| compound | symmetry | case | theory | result | expt. |
|---|---|---|---|---|---|
| Ca$_2$NaOP | No. 123 | - | LDA | softest optical mode frequency at q = 0 (negative if unstable) 95.06 1/cm | - |
| double perovskite Sr2AlTaO6 | Fm-3m | +2.4% uniaxial strain along [001], other dimensions held | PBEsol | softest optical mode frequency at q = 0 (negative if unstable) -63.05 1/cm | - |
| AgCLu$_2$Ru | No. 123 | - | SevenNet-0 (machine-learned potential) | softest optical mode frequency at q = 0 (negative if unstable) -79.16 1/cm | - |
| Au$_5$Tl | No. 65 | - | HSE06 | softest optical mode frequency at q = 0 (negative if unstable) 41.68 1/cm | - |
| Cr$_2$MoNb$_2$Ta | No. 65 | - | r2SCAN | softest optical mode frequency at q = 0 (negative if unstable) 70.83 1/cm | - |
| B$_2$MgS$_3$Se | No. 8 | +1.5% biaxial strain in the (100) plane | r2SCAN | softest optical mode frequency at q = 0 (negative if unstable) 91.49 1/cm | - |
| Ba$_2$BiGaO$_6$ | No. 225 | - | PBEsol | softest optical mode frequency at q = 0 (negative if unstable) -64.76 1/cm | - |
| CuFeNi$_2$ | No. 123 | - | r2SCAN | softest optical mode frequency at q = 0 (negative if unstable) 145.7 1/cm | - |
| lead(II) oxide | No. 186 | - | LDA | softest optical mode frequency at q = 0 (negative if unstable) 22.46 1/cm | - |
| HfZrIn | P4/nmm | -1.2% biaxial strain in the (110) plane | r2SCAN | softest optical mode frequency at q = 0 (negative if unstable) 73.33 1/cm | - |
| Al$_7$Co | No. 225 | - | r2SCAN | softest optical mode frequency at q = 0 (negative if unstable) 101.7 1/cm | - |
| trigonal magnesium antimonide | - | +1% uniaxial strain along [0001] | PBEsol | softest optical mode frequency at q = 0 (negative if unstable) 74.75 1/cm; isotropic average of the lattice thermal conductivity tensor at 300 K 1.636 W m⁻¹ K⁻¹; lattice contribution to the thermal conductivity normal to the c axis at 300 K 1.527 W m⁻¹ K⁻¹; isotopically pure lattice thermal conductivity κ$_{pure}$ at 300 K, averaged over x, y and z 1.644 W m⁻¹ K⁻¹ | Mg3Sb2 (P-3m1): thermal conductivity 1.4 W/(m K) (300 K, lattice part, p-type, approximate); unstrained Mg3Sb2 (P-3m1): thermal conductivity 1.55 W/(m K) (single crystal, in the basal plane, steady state below 300 K) |